Q: What does HISS+SOC give for AuAg2K3F6 (space group #12)?
A: The volume is 22 Å³ per atom.

Q: What does TPSS give for GeHgSe2 (space group #160) (remark: doubtful: it includes the strain energy of another functional's geometry)?
A: The energy of formation is 0.0 eV per atom.

Q: What does mTASK give for barium aluminum tantalate (space group #225)?
A: The calculated smallest direct gap is 4.848 eV.

Task: estimate the r2SCAN+rVV10 result for Ir2NiMn3Hf6 (space group #71).
Answer: density of states within about 0.4 eV of the Fermi level 0.378 states/eV per atom, spin polarisation near the Fermi level 17.14 % and largest spin moment on one atom 0.794 μB

Q: What does PBEsol give for Sn2InAg (space group #123)?
A: The lowest optical phonon at the zone centre (negative if imaginary) is 39.97 cm⁻¹.

Q: What does HISS give for Ir7Fe (space group #225) (remark: not the ground state; doubtful)?
A: The density of states within about 0.2 eV of the Fermi level is 0.554 states/eV per atom.

Task: estimate the LDA result for NiRh2Mo3 (space group #187).
Answer: density of states within about 0.2 eV of the Fermi level 0.952 states/eV per atom

Q: What does PET-MAD-S 1.6 (machine-learned potential) give for Mg2SnGeAs4 (space group I-4)?
A: The shear modulus (Hill average) is 25.11 GPa, the Young's modulus (Hill average) is 65.21 GPa, the elastic constant C11 is 78.03 GPa, the elastic constant C12 is 42.54 GPa, the elastic constant C13 is 43.96 GPa and the elastic constant C33 is 69.07 GPa.

Q: What does optB88-vdW give for ZnSiSb2 (space group #122) (+1% biaxial strain in the (100) plane)?
A: The energy relative to the unstrained cell is 1.332 meV/atom and the mean in-plane stress, positive in tension is 0.763 GPa.

Experimentally, unstrained AlN (P63mc) has a volume of 10.43 Å³/atom (diffraction).
Q: What does PBEsol give for aluminum nitride (space group #136) (+3% uniaxial strain along [110])?
A: The volume is 11 Å³ per atom.

Task: estimate the LDA (VWN) result for Ti6Ga2C (space group P4/mmm) (-1% uniaxial strain along [001]).
Answer: density of states within about 0.2 eV of the Fermi level 1.067 states/eV per atom

Q: What does PET-MAD-S 1.6 (machine-learned potential) give for Zn2AuAgZr2 (space group #187)?
A: The energy of formation is -0.4 eV per atom.